First-principles data

- trigonal ZnSiN2 (P3m1, No. 156), (10-10) biaxial strain, ε = +2%: PBE volume 11.1 Å³ per atom
- tetragonal Cu2BaSe2 (I4/mmm, No. 139), (001) biaxial strain, ε = -1%: r2SCAN volume 21.3 Å³ per atom; vs experiment: unstrained Cu2BaSe2 (I4/mmm): volume 21.52 Å³/atom (diffraction)
- rhombohedral IrRu (R-3m, No. 166): SevenNet-l3i5 (machine-learned potential) volume 14.2 Å³ per atom
- InP, uniaxial [111] strain of -1%: GFN1-xTB (tight binding) volume 26.5 Å³ per atom; vs experiment: unstrained InP (F-43m): volume 25.03 Å³/atom (diffraction)
- tetragonal ZnCdO2 (I41/amd, No. 141): SevenNet-0 (machine-learned potential) volume 12.0 Å³ per atom
- trigonal GeSi3 (P3m1, No. 156): LDA volume 20.0 Å³ per atom
- CaGaSiH (P3m1): PBEsol volume 16.4 Å³ per atom; vs experiment: volume 17.26 Å³/atom (diffraction)
- beta-AlNi: PBEsol volume 11.7 Å³ per atom; vs experiment: volume 11.96 Å³/atom (diffraction)
- rhombohedral LaKS2 (R-3m, No. 166): rSCAN volume 29.0 Å³ per atom; vs experiment: volume 28.79 Å³/atom (300 K, diffraction)
- tetragonal Al2Os (I4/mmm, No. 139), (110) biaxial strain, ε = -0.5%: SevenNet-l3i5 (machine-learned potential) volume 14.0 Å³ per atom
- beta-Sn (I41/amd, No. 141), (001) biaxial strain, ε = +0.8%: WC volume 27.8 Å³ per atom; vs experiment: unstrained Sn (I41/amd): volume 27.06 Å³/atom (298 K, diffraction)
- shandite-type Ni3Sn2S2 (R-3m): r2SCAN volume 16.3 Å³ per atom; vs experiment: volume 16.19 Å³/atom (diffraction)